Experimentally, Al2S3 (P61) has a band gap of 4.1 eV. With HSE03, we obtain for aluminium sulfide (R3) a computed band gap of 2.7 eV.

With DFT (PBE), we obtain for SrAl₂TiO₆ (R32) a computed band gap of 1.9 eV.

With DFT (r2SCAN), we obtain for TiMo2C3 (P-6m2) a computed band gap of 0.0 eV.

Calculations on ScBi2AlO6 (R3) (+3% biaxial strain in the (0001) plane, other dimensions held) with DFT (PBEsol) yield a computed band gap of 2.9 eV.

Measurements on unstrained BaSe (Fm-3m) find a band gap of 3.7 eV. With GW (G0W0@PBE), we obtain for rock-salt barium selenide (+1.5% (001) biaxial strain) a computed band gap of 3.0 eV.

In experiments on LaLuO3 (Pnma), the optical gap is 5.6 eV (at an unstated temperature, on a single crystal). With DFT (PBEsol), we obtain for lanthanum lutetium oxide (P3m1) (+3% (0001) biaxial strain) a computed band gap of 3.6 eV.

With hybrid DFT (HSE06), we obtain for an atomically thin sheet of zinc iodide a computed band gap of 3.9 eV.

With GW (G0W0@PBE), we obtain for O3-LCO a computed band gap of 2.1 eV.

When unstrained BiPd (orthorhombic, Cmc21) is measured, the band gap is 0 eV (a metal, no gap). Calculations on BiPd (P6₃/mmc) (+2.4% axial strain along [11̄00] at fixed cross-section) with PW91 yield a computed band gap of 0.0 eV.

Calculations on rock-salt TaC (Fm-3m) (+2.25% biaxial strain in the (110) plane) with DFT (PBEsol) yield a computed band gap of 0.0 eV.

Measurements on RbF (Fm-3m) find a band gap of 10.3 eV (NaCl structure). With GW (G0W0@LDA), we obtain for B1 rubidium fluoride a computed band gap of 9.1 eV.

Calculations on SrGa₂TiO₆ (R32) (lattice parameters set to SrAl₂TiO₆ values) with hybrid DFT (HSE06) yield a computed band gap of 3.2 eV.

Calculations on CdZn₃S₂Te₂ (Cmm2) with DFT (LDA) yield a computed band gap of 0.5 eV.

Calculations on MnSe₂O₆ (P2₁/c) with r2SCANh yield a computed band gap of 2.7 eV.

With DFT (LDA), we obtain for Pt₃Se₄Te₂ (P3m1) (+2% (0001) biaxial strain) a computed band gap of 0.0 eV.

With DFT (PBE), we obtain for a sheet of GeBi2Se2Te2 (-1% uniaxial strain in its plane, at right angles to a shortest lattice vector) a computed band gap of 0.0 eV.

With BLYP, we obtain for HfWO₄ (Cmmm) a computed band gap of 0.0 eV.

Experiment gives HgTe (zincblende, F-43m) a band gap of 0.0 eV (298 K, zero-gap, direct). Calculations on rock-salt mercury telluride with optB88-vdW yield a computed band gap of 0.0 eV.

In the lab, ZnGeN2 (Pna21) shows a band gap of 3.3 eV (approximate value). Calculations on ZnGeN2 (R3m) with optB88-vdW yield a computed band gap of 0.0 eV.

When unstrained CdS (sphalerite, F-43m) is measured, the band gap is 2.42 eV (298 K). Calculations on cadmium sulphide (F4̄3m) (lattice parameters set to CdSe values) with PBE0 yield a computed band gap of 2.3 eV.

With hybrid DFT (HSE06), we obtain for Rb₄GaNbF₁₂ (P3̄m1) (lattice parameters set to Rb₄GaVF₁₂ values) a computed band gap of 5.2 eV.

With HSE06@PBE, we obtain for YBiAl2O6 (I-42m) a computed band gap of 3.9 eV.

With PBE+D3, we obtain for AsF5 (I4/m) (-0.8% biaxial strain in the (001) plane) (remark: doubtful: it relaxed to a cell whose proportions differ from the given one's by over 8%) a computed band gap of 3.1 eV.

Calculations on AlB₂N₃ (Cmc2₁) (pressure: 16 GPa) with DFT (LDA) yield a computed band gap of 4.2 eV.